[hybrid DFT (HSE06)] Mo2GaC MAX phase (P63/mmc), +2% biaxial strain in the (0001) plane: cell volume per atom = 13.3 Å³/atom
[optB88-vdW+U] LuLiO2 (P63/mmc): cell volume per atom = 14.4 Å³/atom
[MACE-MPA-0 (machine-learned potential)] Hf3C (Immm, #71): cell volume per atom = 18.0 Å³/atom
[PET-OMAD-S (machine-learned potential)] ZnCdSn2P3Sb (P1, #1): cell volume per atom = 25.5 Å³/atom
[DFT (PBEsol)] GaP (P42/mnm, #136): cell volume per atom = 21.2 Å³/atom; vs experimental value: GaP (F-43m): volume = 20.24 Å³/atom (diffraction)
[TM] YGaO2S (P4mm, #99): cell volume per atom = 15.5 Å³/atom
[DFT (r2SCAN)] LaLu3N2Se2F2 (Cm), +0.5% biaxial strain in the (010) plane: cell volume per atom = 19.0 Å³/atom
[WC] CsRhSe2 (R-3m, #166): cell volume per atom = 24.8 Å³/atom
[DFT (PBEsol)] rocksalt CrC: cell volume per atom = 8.2 Å³/atom
[DFT (r2SCAN)] Cd2Hg2ZnSe5 (R3m), +1.2% biaxial strain in the (10-10) plane: cell volume per atom = 28.2 Å³/atom
[DFT (PBEsol)] GaAlB2P4 (Cm, #8): cell volume per atom = 15.5 Å³/atom
[DFT (PBEsol)] BaSrCdBr6 (Imm2, #44): cell volume per atom = 32.1 Å³/atom